Computed values

- rhombohedral AlInTe3 (R3m), two-dimensional crystal, 1 monolayer: optB88-vdW enthalpy of formation -0.27 eV per atom
- cubic F6MoSr (110) (Fm-3m), film thickness 9.2 Å: HSE06 magnetization M 0.25 Bohr magnetons per atom
- monoclinic CNbTa3 (110) (C2/m), film thickness 9.4 Å: HSE06 electronic DOS in a window of about ±0.2 eV centered on the Fermi energy 0.647 states/eV per atom
- rhombohedral AuClRb2 (10-10) (R-3m), film thickness 5.4 Å: PET-MAD-S 1.6 (machine-learned potential) surface energy per unit area 0.21 J/m2
- tetragonal Ba2CuO6W (I4/mmm), V_O^{0} (5-fold site), 30-atom supercell: PBE0 total spin moment m_s of the cell 1 μB, largest on-site spin moment 0.380 μB
- monoclinic O4WZn (P2/c), As_W, 1 in every 4 substituted: HSE06 theoretical widest band gap in the vicinity of the Fermi level 3.248 eV, theoretical HOMO-LUMO energy gap ΔE_HL 0.303 eV, total spin moment m_s of the cell 1 μB, largest on-site spin moment 0.282 μB
- Ga6N5As (Cm), neutral N vacancy (site 3 of 5), 24-atom cell, from the pure elements: HSE06 (remark: doubtful: it includes the strain energy of another functional's geometry) E_form 3.20 eV
- In2S (P31m), (10-10) surface, 17.1 Å film: r2SCAN average nearest-neighbor distance 2.663 Å, film thickness (nucleus to nucleus) 15.58 Å, shortest interatomic distance 2.549 Å
- BaO4 (C2/c), (100) surface, 4.9 Å film: PBEsol work function 4.52 eV
- rhombohedral Hf3N8TiZr3 (R-3m), Zr_Hf^{0}, 30-atom supercell: r2SCAN electronic DOS in a window of about ±0.4 eV centered on the Fermi energy 0.234 states/eV per atom
- monoclinic AlIn3N6Sc2 (P2/m), O_N (next to 2 Al, 3 In and 1 Sc), 1 in every 12 substituted: SevenNet-l3i5 (machine-learned potential) substitution energy E_sub -2.65 eV
- K2PbHfSe4 (P2/m), neutral K vacancy (site 1 of 2), 32-atom cell, from the pure elements: r2SCAN E_form 2.45 eV
- orthorhombic EuH2C2O6 (Amm2), B_C (site 1 of 3), 1 in every 8 substituted: GAM total spin moment m_s of the cell 25 μB, largest on-site spin moment 6.356 μB
- rhombohedral GaMn (R-3m), Re_Mn (site 1 of 3), 1 in every 13 substituted: r2SCAN (remark: doubtful) electronic DOS in a window of about ±0.4 eV centered on the Fermi energy 0.613 states/eV per atom, spin polarization near E_F -31.02 %, total spin moment m_s of the cell 36.76 μB, largest on-site spin moment 3.391 μB
- tetragonal AgY3Zn2 (101) (P4/mmm), film thickness 10.1 Å: r2SCAN surface energy per unit area 1.39 J/m2
- hexagonal AgScSn (10-10) (P63mc), film thickness 15.8 Å: LDA work function 4.79 eV
- tetragonal CHf3N2 (P4/mmm), V_N^{0} (site 3 of 3), 48-atom supercell: r²SCAN+SOC electronic DOS in a window of about ±0.4 eV centered on the Fermi energy 0.232 states/eV per atom
- monoclinic HfS8TiZr2 (Pm), two-dimensional crystal, 1 monolayer: optB88-vdW theoretical bandgap energy 0.76 eV
- rhombohedral C5HfTi3W (R3m), V_Ti^{0} (site 3 of 3), 40-atom supercell: r2SCAN mean outward NN displacement Δr around the defect 0.074 Å, maximum atomic displacement in the host lattice 0.079 Å
- cubic BiIrSc (F-43m): vdW-DF3-opt1 (remark: doubtful: it includes the strain energy of another functional's geometry) enthalpy of formation -0.62 eV per atom
- monoclinic GaMgN3Sn (Cc), Ga_Sn^{0}, 36-atom supercell: PBEsol theoretical widest band gap in the vicinity of the Fermi level 1.301 eV, theoretical HOMO-LUMO energy gap ΔE_HL 0.000 eV
- orthorhombic C2V3 (010) (Cmcm), film thickness 18.6 Å: HSE06 theoretical bandgap energy 0.00 eV
- monoclinic CoFe3Mn4Ni4Pd4 (P2/m): PET-OMat-S (machine-learned potential) bulk elastic modulus 102 GPa
- monoclinic B2Cu2S3Se (C2), Pt_Cu, 1 in every 8 substituted: MACE-MPA-0+D3(BJ) (machine-learned potential) substitution energy E_sub 0.85 eV
- YScAsTe (R3m), (11-20) surface, 10.0 Å film: r2SCAN surface energy per unit area 1.04 J/m2
- tetragonal N2TeU2 (101) (I4/mmm), film thickness 3.7 Å: SevenNet-l3i5 (machine-learned potential) surface energy per unit area 0.86 J/m2
- monoclinic K2PbSe4Zr (P2/m), Cl_Se (6-fold site), 1 in every 16 substituted: PBEsol total spin moment m_s of the cell 1 μB, largest on-site spin moment 0.219 μB
- clinopyroxene GeMnO3 (001), film thickness 10.3 Å: r2SCAN (remark: not the ground state) largest on-site spin moment 4.381 μB
- trigonal Ge6SSe3Te2 (P3m1), I_Te (site 2 of 2), 1 in every 6 substituted: r2SCAN a-axis length 4.002 Å, length of lattice vector c 21.39 Å, ⟨d_NN⟩ (dopant site, 6-fold coordination) 3.197 Å, volume change per atom 0.563 %
- wolframite-type InO4V, Hf_In, 1 in every 4 substituted: r2SCAN a-axis length 4.742 Å, lattice constant b 5.559 Å, length of lattice vector c 4.959 Å, ⟨d_NN⟩ (dopant site, 6-fold coordination) 2.121 Å, volume change per atom -0.931 %
- LiVSi2O6 (C2/c): HSE06 a-axis length 9.654 Å, lattice constant b 8.794 Å, length of lattice vector c 5.295 Å, mass density 3.322 g/cm3, average nearest-neighbor distance 1.691 Å, β angle of the conventional unit cell 110.9 degrees; vs measured: a = 9.63, b = 8.585, c = 5.308 Å (single crystal, 293 K, single-crystal X-ray diffraction, on the paper's own axes)
- RuB (Immm), (100) surface, 5.8 Å film: PBEsol surface energy per unit area 2.96 J/m2